Simulation summary

When ordered BiSbSe<sub>1.5</sub>Te<sub>1.5</sub> (space group #6) is calculated with PBE+D3(BJ), the volume is 30 Å³/atom. When ordered Sr<sub>0.5</sub>Ca<sub>0.5</sub>PbTi<sub>2</sub>O<sub>6</sub> (space group #139) is calculated with r2SCAN, the volume is 12 Å³/atom. We ran MACE-MPA-0 (machine-learned potential) on ordered Sn<sub>0.5</sub>Si<sub>0.25</sub>Ge<sub>0.25</sub>O<sub>2</sub> (space group #71) and found that its volume is 11 Å³/atom. When InAlO<sub>3</sub> (indium aluminum oxide) (space group #9) is calculated with PBE, the volume is 15 Å³/atom. When ordered Zr<sub>0.5</sub>Ti<sub>0.5</sub>Si (space group #31) is calculated with PBE, the volume is 16 Å³/atom. Experimentally, ZnAs (Pbca) has a volume of 19.46 Å³/atom (100 K, diffraction). We ran PET-OMat-S (machine-learned potential) on CdSb-type ZnAs and found that its volume is 20 Å³/atom. We ran PBEsol on Ni2GeSi (space group Pmc21) and found that its volume is 12 Å³/atom. When SnAgLiSbAs (space group #25) is calculated with WC, the volume is 25 Å³/atom. We ran SevenNet-0 (machine-learned potential) on NaLiZn<sub>3</sub>Te<sub>4</sub> (sodium lithium zinc telluride) (space group #215) and found that its volume is 28 Å³/atom. When ordered Hf<sub>0.25</sub>Zr<sub>0.75</sub> (space group #187) is calculated with SevenNet-0 (machine-learned potential), the volume is 23 Å³/atom. When SnGeSb2Te5 (space group Cm) is calculated with PBEsol, the volume is 31 Å³/atom. When ordered In<sub>0.5</sub>Ga<sub>0.5</sub>As<sub>0.75</sub>Sb<sub>0.25</sub> (space group #25) is calculated with PBEsol, the volume is 27 Å³/atom.